Simulation summary

crystal & space group & case & method & remark & result & measured \\
\hline
cadmium telluride & - & (210) face, another cut & PBE & - & surface energy 0.37 J/m2 & - \\
triclinic B$_4$O$_5$S & #2 & - & r2SCAN+rVV10 & - & volume 12.6 Å³/atom & - \\
tetragonal Pt$_2$B$_2$N & #139 & (101) face & PBE & - & surface energy 1.01 J/m2 & - \\
orthorhombic CsGaH$_2$ & #62 & - & r2SCAN & - & calculated band gap 1.27 eV & - \\
HCC–Si(NH)–O–Si–OCH$_3$ dimer on a surface strained by −1% & - & - & VASP (PBE, initial state) & - & O 1s shift 0.02 eV; Si 2p shift of the left atom 0.69 eV & - \\
Zr3AlN & Cmcm & - & r2SCAN & - & net magnetic moment 0.00 μB/atom & - \\
monoclinic RuAsTe & #14 & (11$\bar{1}$) face & r2SCAN+rVV10 & - & surface energy 1.45 J/m2 & - \\
hexagonal Y$_5$Sn$_3$ & #193 & - & r2SCAN & - & volume 28.6 Å³/atom & volume 28.03 Å³/atom (diffraction) \\
rhombohedral SrTaN$_2$ & #166 & - & PBE & - & formation energy -1.00 eV/atom & - \\
orthorhombic Ag$_2$HfS$_3$ & #64 & - & r2SCAN & - & volume 20.3 Å³/atom & volume 20.21 Å³/atom (diffraction) \\
tetragonal LaMg$_2$Si$_2$ & #123 & - & r2SCAN & - & density 3.74 g/cm³; energy above competing phases -27 meV/atom; cohesive energy 3.87 eV/atom; states at Fermi level 0.30 per eV per atom & - \\
monoclinic cadmium iodate & #9 & - & r2SCAN+rVV10 & - & density 5.99 g/cm³; energy above competing phases 22 meV/atom; cohesive energy 3.00 eV/atom & Cd(IO3)2 (phase not stated): density 6.43 g/cm³ (298 K) \\
CaSc2O4 & Fd-3m & - & the learned potential PET-MAD, at its own relaxed structure and not DFT's & - & volume in a learned potential, at its own relaxed structure 13.29 Å³ per atom; formation energy in a learned potential, at its own relaxed structures -3.691 eV per atom; energy above rivals in a learned potential, at its own relaxed structures 14 meV per atom & CaSc2O4 (Pnma): volume 11.80 Å³/atom (diffraction) \\
tetragonal AgCdSb$_2$O$_7$ & #115 & neutral O vacancy & r2SCAN & - & change of the net moment by a vacancy 0.01 μB & - \\
surface made up of H$_3$CO–Si–O–Si(NH)–H dimer units & - & - & Quantum ESPRESSO (PBE, equivalent core) & - & O 1s shift 0.28 eV; Si 2p shift of the right atom 1.43 eV & - \\
(111)-oriented silicon with 66.7% Sb and 33.3% As surface coverage & - & - & PBEsol & counted from the hydrogen-terminated face & added surface stress -0.223 N/m & - \\
monoclinic Lu$_5$ScGa$_{10}$O$_{24}$ & #5 & - & r2SCAN & - & net magnetic moment 0.00 μB/atom & - \\
Si–CH$_2$–Si(O)(O) dimer capped with NC– (left) and –F (right) at a strain of −1% & - & - & Quantum ESPRESSO (PBE, equivalent core) & - & O 1s shift -0.22 eV; Si 2p shift of the right atom 3.64 eV & - \\
Y$_2$MgSe$_4$ spinel & - & As dopant on a Se site & the study of a defect (r2SCAN, against HSE06's band edges) & - & defect's formation energy in mid-gap, under the growth that favours it 1.60 eV & - \\
WS2, doped with 10^20.65 cm⁻³ Nb, grown at 1100 °C with anion share 0.5 & - & - & VASP (PBEsol with hybrid band edges) & - & log10 of the holes per cm³ 20.65; acceptor level 0.186 eV; log10 of the solubility per cm³ 20.40; supersaturation 0.237 eV & - \\
threefold-coordinated oxygen vacancy in polar HfO$_2$ at Δμ(O) = −2.6 eV & - & - & our DFT code (r2SCAN, Freysoldt) & Fermi level 2 eV below the conduction edge & formation energy 3.83 eV & - \\
trigonal CdSnCl$_6$ & #149 & - & r2SCAN+rVV10 & - & density 3.81 g/cm³; cohesive energy 2.84 eV/atom & - \\
tetragonal CsIr$_2$P$_2$ & #139 & - & r2SCAN+rVV10 & - & formation energy -0.75 eV/atom & - \\
orthorhombic KNaHg$_2$F$_6$ & #26 & - & r2SCAN & - & density 5.99 g/cm³; cohesive energy 2.95 eV/atom & - \\
Ba2CdAs2 & Ibam & - & r2SCAN & - & net magnetic moment 0.00 μB/atom & - \\
wurtzite beryllium telluride & #186 & - & HSE06 & - & volume 22.3 Å³/atom & - \\
orthorhombic Sr$_3$AlP$_3$ & #64 & - & HSE06 & - & calculated band gap 1.81 eV & - \\
rhombohedral CsBa$_2$PtAg$_4$ & #166 & (0001) face, another cut & r2SCAN & - & surface energy 0.41 J/m2 & - \\
SnSe with 10% SnS, doped with 10^18.55 cm⁻³ Na, grown at 400 °C with anion share 0.85 & - & - & our DFT code (r2SCAN) & - & log10 of the holes per cm³ 19.62; log10 of the compensating charge per cm³ 12.34 & - \\
SiC: 4H-SiC with 3 C, 1 P and 1 H added, and 1 Si removed, in charge state +1, structure 353490 & - & - & our DFT code (PBEsol) & - & energy from the start 0.71 eV & - \\
tetragonal Au$_2$Cd$_2$Pb & #139 & - & r2SCAN & - & net magnetic moment 0.00 μB/atom & - \\
D022 niobium trialuminide & - & - & r2SCAN & - & net magnetic moment 0.00 μB/atom & - \\